Computed values

formula, space group, system, functional, remark, mean atomic volume [Å³ per atom], observed
monoclinic ordered SnCdS₀.₅Se₁.₅, "Pm, no. 6", at 2 GPa, optB88-vdW, -, 25.1, -
monoclinic ordered W₀.₂Mo₀.₈As₀.₆P₀.₄, "Cm, no. 8", -2% biaxial strain in the (010) plane, PBE, -, 15.3, -
ZrVN2, P4/mmm, -, r²SCAN, doubtful, 10.9, -
monoclinic Pd₃Ni₅, "Pm, no. 6", -1.2% biaxial strain in the (001) plane, PBEsol, -, 12.0, -
trigonal Co₂PdSi₆, "P-3m1, no. 164", -, PBEsol, -, 13.5, -
cubic Tl₃VSe₄, "I-43m, no. 217", -, revTPSS, -, 29.0, -
wurtzite BeTe, P63mc, -, GFN1-xTB (tight binding), -, 21.4, -
hexagonal K₂NaAs, "P6₃/mmc, no. 194", -, PBEsol, -, 31.8, -
orthorhombic Zr₃MoN₄, "Cmmm, no. 65", at 12 GPa, MACE-MPA-0 (machine-learned potential), -, 11.3, -
hexagonal ZrSiC₂, "P6₃mc, no. 186", -, r²SCAN, -, 13.4, -
monoclinic AlB₅N₆, "Cm, no. 8", +0.8% biaxial strain in the (001) plane, GFN1-xTB (tight binding), -, 6.9, -
zincospiroffite (Zn₂Te₃O₈), -, +1% biaxial strain in the (001) plane, PET-OMat-S (machine-learned potential), -, 15.9, unstrained Zn2Te3O8 (C2/c): volume = 14.82 Å³/atom (diffraction)
InN, F-43m, -, PBE, -, 16.0, InN (P63mc): volume = 15.39 Å³/atom (diffraction)
trigonal AuAlTe₂, "P3m1, no. 156", -1.2% biaxial strain in the (0001) plane, optB88-vdW, -, 32.3, -
hexagonal ordered Si₀.₅Ge₀.₅, "P6₃mc, no. 186", -4.5% biaxial strain in the (0001) plane, PBEsol, -, 19.9, -
tetragonal perovskite BaTiO₃, -, +1.5% biaxial strain in the (100) plane, PBEsol, -, 13.0, unstrained BaTiO3 (P4mm): volume = 12.86 Å³/atom (diffraction)